When Sr2HgS3 in Fdd2 is calculated with G0W0 with spin-orbit coupling, the calculated energy gap is 2.39 eV.

We ran DFT (r2SCAN) on the palladium cadmium silicide Pd₂CdSi in Cmcm, orthorhombic and found that its calculated energy gap is 0.00 eV.

When Ba7PbW8O32 in I-4 is calculated with B3LYP, the calculated energy gap is 6.07 eV.

We ran hybrid DFT (HSE06) on the calcium magnesium zinc nitride CaMgZnN₂ in P3m1, trigonal and found that its calculated energy gap is 2.39 eV. In experiments on CaMgZnN2 (alloy, P-3m1), the band gap is 2.45 eV (300 K, band-to-band photoluminescence peak).

We ran hybrid DFT (HSE06) on the calcium bismuth oxide CaBi₂O₄ in C2/c, monoclinic and found that its calculated energy gap is 3.67 eV.

When Ag₃GeS₄ in I4̄2m, tetragonal is calculated with r²SCANh, the calculated energy gap is 0.00 eV.

We ran hybrid DFT (HSE06) on the lithium silver indium fluoride LiAgInF₅ in C2/c, monoclinic and found that its calculated energy gap is 4.03 eV.

When strontium titanate (SrTiO₃) in R3̄, rhombohedral is calculated with hybrid DFT (HSE06), the calculated energy gap is 5.40 eV. Experiment gives SrTiO3 (cubic perovskite, Pm-3m) a band gap of 3.1 eV.

When the zirconium selenide Zr₅Se in C2/m, monoclinic is calculated with DFT (r2SCAN), the calculated energy gap is 0.00 eV.

When the barium phosphide Ba₃P₁₄ in P2₁/c, monoclinic is calculated with hybrid DFT (HSE06), the calculated energy gap is 2.38 eV.

When trirutile-type magnesium bismuthate is calculated with r²SCAN+U+rVV10, the calculated energy gap is 0.13 eV. Experimentally, Bi2MgO6 (P42/mnm) has an optical gap of 1.8 eV (diffuse reflectance).

When the titanium niobium molybdenum oxide Ti₆Nb₁₇MoO₃₆ in P1, triclinic is calculated with r²SCANh, the calculated energy gap is 0.99 eV.

When the strontium lanthanum indium oxide SrLaInO₄ in Pmc2₁, orthorhombic is calculated with hybrid DFT (HSE06), the calculated energy gap is 3.98 eV.

When InSiS₃ in P3̄1m, trigonal is calculated with HSE06 with spin-orbit coupling, the calculated energy gap is 2.11 eV.

We ran DFT (r2SCAN) on the strontium calcium silicide SrCaSi in Pnma, orthorhombic (no spin) and found that its calculated energy gap is 0.69 eV.

We ran GW (G0W0@r²SCAN) on the barium aluminum telluride BaAl₂Te₄ in P4/nbm, tetragonal (start: r²SCAN) and found that its calculated energy gap is 2.97 eV.

When the lead indium tin oxide Pb₇In₁₆SnO₄₀ in Fmm2, orthorhombic is calculated with hybrid DFT (HSE06), the calculated energy gap is 1.68 eV.

When intermetallic TiMo in Cmmm, orthorhombic is calculated with DFT (r2SCAN), the calculated energy gap is 0.00 eV.

We ran r²SCAN+U on the lithium manganese oxide Li₆Mn₉O₂₀ in P1̄, triclinic and found that its calculated energy gap is 0.55 eV.

We ran DFT (r2SCAN) on intermetallic Zr₃₆Be in C2, monoclinic (no spin) and found that its calculated energy gap is 0.00 eV.

We ran DFT (r2SCAN) on intermetallic LiMgZr in P4/nmm, tetragonal and found that its calculated energy gap is 0.00 eV.

We ran hybrid DFT (HSE06) on the barium tin oxide BaSn₃O₄ in P3̄, trigonal and found that its calculated energy gap is 2.66 eV.

We ran hybrid DFT (HSE06) on Al2TeO6 in P42/mnm and found that its calculated energy gap is 4.41 eV.

When MgHgO2 in R-3m is calculated with r²SCAN+rVV10, the calculated energy gap is 2.32 eV.